Ru0.733Rh0.267Al (Pm-3m, no. 221), random alloy / DFT-r2SCAN / mean atomic volume: 13.2 Å³ per atom
Pu2C3-type Y2C3 / DFT-r2SCAN / mean atomic volume: 14.0 Å³ per atom
Al1.75Sc0.25O3 (R-3c, no. 167), random alloy / DFT-r2SCAN / mean atomic volume: 8.9 Å³ per atom
triclinic Ca(H2PO4)2·H2O (P-1, no. 2) / r2SCAN+rVV10 / mean atomic volume: 10.2 Å³ per atom [lab value: volume = 10.47 Å³/atom (diffraction)]
TiBi (P4/nmm) / r2SCAN+rVV10 / mean atomic volume: 24.2 Å³ per atom
Mo0.25Sn0.75Ni3 (Pmmn, no. 59), random alloy / DFT-r2SCAN / mean atomic volume: 12.3 Å³ per atom
monoclinic Nb2PdSe2S4 (C2/m, no. 12) / r2SCAN+rVV10 / mean atomic volume: 20.3 Å³ per atom
Ga0.933Ru0.067As (F-43m, no. 216), random alloy / DFT-r2SCAN / mean atomic volume: 22.6 Å³ per atom
AgInTeSe (I212121) / r2SCAN+rVV10 / mean atomic volume: 30.4 Å³ per atom
AgAl0.25Ga0.75Se2 (I-42d, no. 122), random alloy / DFT-r2SCAN / mean atomic volume: 24.8 Å³ per atom
trirutile Fe2TeO6 / r2SCAN+U / mean atomic volume: 10.8 Å³ per atom [lab value: volume = 10.69 Å³/atom (diffraction)]
Co2Mn0.75V0.25Al (Fm-3m, no. 225), random alloy / DFT-r2SCAN / mean atomic volume: 11.5 Å³ per atom